Calculated properties

* NaLiGeTeO₆ in R3, (0001) in-plane biaxial strain of +2%: PET-MAD-S 1.6 (machine-learned potential) energy relative to the unstrained cell 9.728 meV/atom, mean in-plane stress, positive in tension 6.512 GPa
* AlGaS₂Se in Cmc2₁: HSE06+D3 lattice constant a 3.663 Å, lattice constant b 19.25 Å, lattice constant c 5.920 Å, density 3.816 g/cm³, mean distance to the nearest neighbour 2.301 Å, shortest distance from Ga to its first shell of neighbours 2.218 Å
* NiSe₂ in P6₃/mmc: r2SCAN meta-GGA (remark: doubtful: it includes the strain energy of another functional's geometry) energy relative to the pyrite structure 109.8 meV/atom
* ordered Ge₀.₈₇₅Si₀.₁₂₅C in R3m: MS0 density of states within about 0.4 eV of the Fermi level 0.147 states/eV per atom
* VMoPd₈ in P4/m: GGA-PBEsol lowest optical phonon at the zone centre (negative if imaginary) 108.8 cm⁻¹
* CH₃N₃O₂Se in P-1, under an applied pressure of 2 GPa: rVV10 lowest optical phonon at the zone centre (negative if imaginary) 53.81 cm⁻¹
* Fe₅Sn in P-3m1, (0001) in-plane biaxial strain of -4.5%: PET-OMat-S (machine-learned potential) volume 12.1 Å³/atom
* NiTeMoO₆ in P2₁2₁2: r2SCAN+rVV10 (remark: not the ground state) energy of formation -1.59 eV/atom
* CdAl4As2P2S in Pm, -1.5% biaxial strain in the (001) plane: HSE06 hybrid DFT calculated smallest direct gap 2.240 eV, energy relative to the unstrained cell 5.434 meV/atom, mean in-plane stress, positive in tension -2.595 GPa
* AuH4WNTe4 in I-4: SCAN+rVV10 volume 21.0 Å³/atom
* ordered InAs₀.₅P₀.₅ in P4/mmm: PET-OMAD-S (machine-learned potential) volume 21.5 Å³/atom
* HgZnSe2 in Cm, -0.75% uniaxial strain along [11-20]: HSE06 hybrid DFT longest distance from Se to its first shell of neighbours 2.646 Å, mean transverse strain 0.242 %
* OsSnPb in Ima2: GGA-PBEsol volume 20.5 Å³/atom
* CoPtPd2Si5 in P3m1, -3% uniaxial strain along [0001]: r2SCAN+SOC volume 15.1 Å³/atom
* K2In in P6/mmm: r2SCAN meta-GGA (remark: doubtful) mean distance to the nearest neighbour 3.518 Å
* CSi₅ in R32: PET-OMat-S (machine-learned potential) bulk modulus 104 GPa
* BaMgAsH in P4/nmm: GGA-PBEsol elastic constant C13 28.00 GPa, elastic constant C33 38.81 GPa, elastic constant C44 31.21 GPa, Poisson's ratio (Hill average) 0.225, longitudinal speed of sound in a polycrystal 4.065 km/s, transverse speed of sound in a polycrystal 2.423 km/s
* fluorite-type MgF₂: PET-OMAD-S (machine-learned potential) shear modulus (Hill average) 35.96 GPa, Young's modulus (Hill average) 97.45 GPa, elastic constant C11 274.9 GPa, elastic constant C12 30.40 GPa, elastic constant C44 10.58 GPa, Poisson's ratio (Hill average) 0.355; vs experiment: MgF2 (P42/mnm): shear modulus 53.9 GPa, Young's modulus 114.37 GPa (ceramic, Irtran 1, hot-pressed), Poisson's ratio 0.27 (polycrystal, hot pressed)
* Zr₂CuAu₃ in P4mm: MACE-MPA-0 (machine-learned potential) elastic constant C44 41.84 GPa, Poisson's ratio (Hill average) 0.421
* C3H6N8 in P-1, at 2 GPa: rVV10 (remark: doubtful) mean electron mass 4.19 m_e
* Ba₆Ni₅Se₁₅ in R32: optB88-vdW density of states within about 0.4 eV of the Fermi level 0.669 states/eV per atom
* TlTaO₄ in P2/c: r2SCAN meta-GGA volume 12.9 Å³/atom
* Pb₂ScBiSn₂O₉ in Cmmm: GGA-PBEsol volume 13.5 Å³/atom
* YCo₂Si₂ in Fmmm, at the lattice parameters of UCo₂Si₂: GGA-PBEsol calculated band gap 0.00 eV
* C₆N₁₂O₁₆ in P2₁/c: rVV10 volume 11.6 Å³/atom; vs experiment: volume 12.14 Å³/atom (298 K, diffraction)
* CdGa₂S₂Se₂ in P1: GW (G0W0 from r2SCAN) calculated smallest direct gap 3.052 eV
* Mg₂Zn₅O₇ in Imm2, Imm2-type order, 29% pairs of dissimilar atoms: rigid-ion Morse (force field) bulk modulus 142 GPa
* cinnabar (HgS) in P3221: PBEsol+D3(BJ) calculated smallest direct gap 1.618 eV; vs experiment: band gap 2.1 eV (red form)
* SbNiCl₆ in R-3, under an applied pressure of 3 GPa: SOGGA density of states within about 0.2 eV of the Fermi level 0.350 states/eV per atom, spin polarisation near the Fermi level -33.12 %, largest spin moment on one atom 1.166 μB
* ordered LaNiSn₀.₅Si₀.₅As in P4mm: AM05 density of states within about 0.2 eV of the Fermi level 0.610 states/eV per atom
* Hf₃NbC₂N₂ in R3m: GGA-PBEsol density of states within about 0.2 eV of the Fermi level 0.279 states/eV per atom
* TiSn₂NbSe₈ in P3m1: optB88-vdW density of states within about 0.4 eV of the Fermi level 0.369 states/eV per atom